When AlPtMn$_2$ in I4/mmm, No. 139 is calculated with r2SCAN, the volume is 14.7 Å³ per atom.
We ran r2SCAN+rVV10 on V$_2$SrTl$_4$O$_8$ in R$\bar{3}$m, No. 166 and found that its volume is 17.5 Å³ per atom.
We ran r2SCAN on Rb2CaNiH6 in Fm-3m and found that its volume is 13.9 Å³ per atom.
We ran r2SCAN on MgIrGe in Pnma and found that its volume is 16.3 Å³ per atom.
We ran r2SCAN+rVV10 on TbPb2Bi in P4/mmm and found that its volume is 28.8 Å³ per atom.
We ran r2SCAN on GaPdMg in P6$_3$/mmc, No. 194 and found that its volume is 16.2 Å³ per atom.
When YInAs$_2$O$_8$ in I$\bar{4}$m2, No. 119 is calculated with HSE06, the volume is 12.6 Å³ per atom.
We ran r2SCAN on CoScSi in Pnma, No. 62 and found that its volume is 14.5 Å³ per atom.
When BiYRa$_2$O$_6$ in Fm$\bar{3}$m, No. 225 is calculated with r2SCAN, the volume is 16.4 Å³ per atom.
When InZrSe2 in R-3m is calculated with r2SCAN+rVV10, the volume is 25.6 Å³ per atom.
When hexagonal yttrium oxide sulfide in P$\bar{3}$m1, No. 164 is calculated with rev-vdW-DF2, the volume is 16.3 Å³ per atom.
Experiment gives Li2CrO4 (R-3) a volume of 12.68 Å³/atom (diffraction). When lithium chromate (Li$_2$CrO$_4$) in Cmcm, No. 63 is calculated with r2SCAN, the volume is 10.7 Å³ per atom.
When Sr4SbAsO in I4mm is calculated with r2SCAN+rVV10, the volume is 28.9 Å³ per atom.
When Li2IrAl in F-43m is calculated with PBE, the volume is 13.4 Å³ per atom.
We ran r2SCAN+rVV10 on MoP2H in R-3m and found that its volume is 14.6 Å³ per atom.
We ran r2SCAN on MgBaSbH in P4/nmm, No. 129 and found that its volume is 25.9 Å³ per atom.
We ran r2SCAN+rVV10 on H$_3$F$_6$N in R3, No. 146 and found that its volume is 11.2 Å³ per atom.
When Mn$_3$Sb$_2$ in P4$_2$/nmc, No. 137 is calculated with r2SCAN, the volume is 25.5 Å³ per atom.
When Y3Ag2Hg3 in P-62m is calculated with r2SCAN+rVV10, the volume is 23.5 Å³ per atom.
When WO$_2$Cl$_2$·H$_2$O in Pmn2$_1$, No. 31 is calculated with r2SCAN, the volume is 15.6 Å³ per atom.
We ran r2SCAN+rVV10 on Pd5Hg3 in Cmmm and found that its volume is 16.6 Å³ per atom.
When Cs$_2$PO$_3$ in C2/m, No. 12 is calculated with r2SCAN, the volume is 23.4 Å³ per atom.
When Ta$_3$O$_7$ in I$\bar{4}$m2, No. 119 is calculated with r2SCAN, the volume is 13.6 Å³ per atom.
We ran r2SCAN on In$_2$Tl$_2$Ba in I4/mmm, No. 139 and found that its volume is 31.8 Å³ per atom.
We ran r2SCAN+rVV10 on GeBrF$_5$ in C2/c, No. 15 and found that its volume is 16.0 Å³ per atom.
We ran r2SCAN on L12 titanium trialuminide and found that its volume is 15.5 Å³ per atom.
When Ge$_2$OHBr in Cm, No. 8 is calculated with r2SCAN+rVV10, the volume is 21.1 Å³ per atom.
We ran r2SCAN+rVV10 on RbKPtP2 in Cmcm and found that its volume is 26.5 Å³ per atom.
We ran LAK on BaCaSi in Pnma and found that its volume is 33.3 Å³ per atom.
We ran PBE on PtTh$_2$C$_2$ in I4/mmm, No. 139 and found that its volume is 18.4 Å³ per atom.
We ran r2SCAN+rVV10 on NaPH2S4 in Fdd2 and found that its volume is 19.4 Å³ per atom.
In experiments on CdAl2Se4 (I-4), the volume is 25.20 Å³/atom (diffraction). When defect chalcopyrite cadmium aluminum selenide is calculated with rev-vdW-DF2, the volume is 25.7 Å³ per atom.